Calculated properties

| crystal | space group | system | functional | remark | result | observed |
|---|---|---|---|---|---|---|
| Li₂BaTe₂ | No. 164 | - | PET-OMat-S+D3(BJ) (machine-learned potential) | - | elastic constant C44 20.67 GPa; ν (Hill average) 0.253; longitudinal sound speed in the polycrystalline material 3.425 km/s; polycrystalline transverse sound velocity 1.971 km/s; θ_D from the mean sound velocity 209.8 K | - |
| Rh₂Ni₃ | No. 71 | under biaxial strain of -1.5% in the (100) plane, other dimensions fixed | SevenNet-l3i5 (machine-learned potential) | - | energy relative to the unstrained structure 9.590 meV/atom; half-trace of the in-plane stress tensor (compression negative) -8.547 GPa | - |
| K₂YInO₄ | No. 10 | - | DFT (PBEsol) | - | K_0 90 GPa | - |
| ZrNi₆Al | No. 123 | P = 4 GPa | MACE-MPA-0 (machine-learned potential) | - | average volume per atom 12.0 Å^3/atom | - |
| KS8 | I4/mmm | - | DFT (r2SCAN) | - | average volume per atom 30.1 Å^3/atom | - |
| Sn₃GeS₂Se₆ | No. 156 | - | MACE-MPA-0+D3(BJ) (machine-learned potential) | without LO-TO splitting | highest phonon wavenumber at q = 0 (without LO–TO splitting) 313 1/cm | - |
| GaB₂N₂P | No. 119 | - | PET-OMAD-S (machine-learned potential) | - | K_0 202 GPa | - |
| Cu₆In₂N | No. 225 | - | DFT (PBEsol) | - | average volume per atom 13.0 Å^3/atom | - |
| HP1-silicon disulfide | - | P = 8 GPa | GLLB-SC | - | calculated bandgap 3.75 eV | - |
| RuIrGa₂ | No. 123 | - | DFT (LDA) | - | calculated bandgap 0.00 eV | - |
| RbNa₂BN₂ | No. 139 | - | DFT (PBEsol) | - | θ_D from the mean sound velocity 309.7 K | - |
| RbFeO₆Cl | No. 149 | - | AM05 | without LO-TO splitting | highest phonon wavenumber at q = 0 (without LO–TO splitting) 768 1/cm | - |
| Rb₂TeBr₄ | No. 139 | in the unit cell of Rb₂SeBr₄ | evGW0@PBEsol | - | calculated bandgap 4.16 eV | - |
| chromium dinitride (CrN₂) | No. 194 | - | PET-OMat-S (machine-learned potential) | - | lowest optical phonon frequency at Γ (imaginary shown as negative) 237.1 1/cm | - |
| Ca2RhAgGa | Imm2 | - | HISS | - | average DOS within approximately ±0.2 eV of the Fermi level 0.340 states/eV per atom | - |
| Sc₅YO₉ | No. 157 | - | OFR2 | - | E_f -3.57 eV/atom | - |
| BaSr₃Ni₄Si₄ | No. 107 | P = 1 GPa | N12 | - | average volume per atom 22.2 Å^3/atom | - |
| Rb2TeBr4I2 | I4/m | - | DFT (r2SCAN) | - | calculated bandgap 1.97 eV | - |
| CsI₂ | No. 12 | under biaxial strain of -1% in the (100) plane | DD-r2SCANH | - | calculated bandgap 3.16 eV | - |
| magnesium metagermanate (MgGeO₃) | No. 155 | - | DFT (PBEsol) | - | calculated bandgap 2.98 eV | MgGeO3 (Pbca): optical gap 5.68 eV (polycrystal, 295 K, diffuse reflectance) |
| vanadium pentafluoride (VF₅) | No. 85 | P = 6 GPa | HSE06+D3 | without LO-TO splitting | highest phonon wavenumber at q = 0 (without LO–TO splitting) 816 1/cm | - |
| CsTlInNbTe₄ | No. 23 | - | DFT (PBEsol) | - | longitudinal sound speed in the polycrystalline material 2.027 km/s; polycrystalline transverse sound velocity 0.987 km/s; θ_D from the mean sound velocity 98.90 K | - |
| ordered AlAs₀.₅Sb₀.₅ | No. 160 | +1% uniaxial deformation along [11-20] | DFT (r2SCAN) | - | energy relative to the unstrained structure 0.776 meV/atom; stress along the uniaxial loading direction (positive for tension) 0.953 GPa | - |
| Ti2CO | P-3m1 | - | hybrid DFT (HSE06) | doubtful: it includes the strain energy of another functional's geometry | E_f -1.73 eV/atom | - |
| YSbO₂F₂ | No. 115 | - | TM | - | E_f -2.81 eV/atom | - |
| VNb₄ | No. 166 | in the unit cell of VMo₄ | DFT (r2SCAN) | - | c-axis resistivity–mean free path product 4.316 10⁻¹⁶ Ω m² | - |
| CsRb2SbF6 | R3 | - | DFT (r2SCAN) | - | electron effective mass 2.21 mₑ | - |
| In₃GaP₂As₂ | No. 38 | +3.38% [100]/[010] shear strain | PET-MAD-S 1.6 (machine-learned potential) | without LO-TO splitting | highest phonon wavenumber at q = 0 (without LO–TO splitting) 320 1/cm | - |
| MgCdZnTe₃ | No. 1 | - | DFT (r2SCAN) | - | lowest optical phonon frequency at Γ (imaginary shown as negative) 35.73 1/cm | - |
| Ga₉NAs₈ | No. 157 | - | PET-MAD-S 1.6+D3(BJ) (machine-learned potential) | - | average volume per atom 20.9 Å^3/atom | - |
| ordered Ta₀.₅Nb₁.₅Ni | No. 42 | - | DFT (r2SCAN) | - | average volume per atom 15.5 Å^3/atom | - |
| 4H-tin disulfide | - | +3.38% [1-100]/[0001] shear strain | DD-r2SCANH | - | calculated E_g^dir 2.609 eV | unstrained SnS2 (CdI2 type, P-3m1): smallest direct gap 2.88 eV (single crystal, forbidden direct transitions, optical absorption) |